Calculated properties

soda niter (NaNO3), 3 GPa | PW91 | calculated band gap 3.1 eV
ordered Hf0.5Zr0.5O2 (No. 7) | AM05 | volume 11 Å³/atom
KLaZrTiO6 (No. 82), -1.5% (001) biaxial strain | GGA-PBEsol | energy relative to the unstrained cell 5.930 meV/atom | mean in-plane stress, positive in tension -4.835 GPa
ordered GeS0.5Se0.5, atomically thin sheet, under an in-plane biaxial strain of +0.5% | HSE06 | ionization potential 4.6 eV
boron antimonide, atomically thin sheet | PBE+D3(BJ) | ionization potential 4.5 eV
ordered Sn0.5Si0.5O2 (No. 44) | r²SCAN (remark: doubtful) | hole mass (harmonic mean over directions) 2.891 m_e
zinc-blende GaAs (F-43m), +6.75% shear strain between [110] and [001] | r²SCAN+D3(BJ) | calculated band gap 0.7 eV [experiment: unstrained GaAs (F-43m): band gap 1.42 eV (300 K, bulk)]
Mn2InB2 (No. 65), strained +3.6% in shear between [001] and [100] | LDA | density of states within about 0.2 eV of the Fermi level 0.743 states/eV per atom
perovskite potassium trifluoromagnesate | PBE+D3(BJ) | bulk modulus 73 GPa [experiment: bulk modulus 75.6 GPa (298 K, ultrasonic pulse superposition)]
tungsten(IV) sulfide, atomically thin sheet, under an in-plane biaxial strain of +0.8% | r²SCAN | ionization potential 5.8 eV
AgCu2Sb (No. 216), 4 GPa | LDA | volume 15 Å³/atom
KLiH2O2 (No. 38), 6 GPa | PET-MAD-S 1.6 (machine-learned potential) | volume 10 Å³/atom
Pb2RuTiO6 (No. 87) | SevenNet-0 (machine-learned potential) | formation energy -1.7 eV/atom
InGa2AlSe6 (No. 146) | LDA | volume 22 Å³/atom
Ti3Mo5CN7 (No. 8) | PW91 | density of states within about 0.4 eV of the Fermi level 0.404 states/eV per atom
calcite-type indium(III) borate (No. 167), -4.5% (10-10) biaxial strain | LDA | electron effective mass 0.47 m_e
Sn6SSe5 (No. 10) | SevenNet-l3i5 (machine-learned potential) | shear modulus (Hill average) 21.53 GPa | Young's modulus (Hill average) 56.45 GPa | Poisson's ratio (Hill average) 0.311 | longitudinal speed of sound in a polycrystal 3.686 km/s | transverse speed of sound in a polycrystal 1.931 km/s | elastic Debye temperature 213.6 K
Mo3Al5 (P4/mmm) | revTPSS | volume 15 Å³/atom
tetragonal strontium bismuth tantalum oxide, 2 GPa | r²SCAN | change in volume -1.510 %
NiCu5 (C2/m) | GGA-PBE (remark: doubtful: it includes the strain energy of another functional's geometry) | formation energy 0.0 eV/atom
Pb3La3TlGa2 (No. 143) | WC (remark: doubtful: it includes the strain energy of another functional's geometry) | formation energy -0.5 eV/atom
HfVO4 (No. 65) | GGA-PBEsol | density of states within about 0.2 eV of the Fermi level 0.582 states/eV per atom | spin polarisation near the Fermi level 99.99 % | largest spin moment on one atom 1.017 μB
ZnSiO3 (R32), -3% uniaxial strain along [0001] | GGA-PBEsol | energy relative to the unstrained cell 9.968 meV/atom | uniaxial stress, positive in tension -11.68 GPa
InGa3N2As2 (No. 6), uniaxial [010] strain of +1%, laterally clamped | WC | density of states within about 0.2 eV of the Fermi level 0.124 states/eV per atom | energy relative to the unstrained cell 0.787 meV/atom | uniaxial stress, positive in tension 1.314 GPa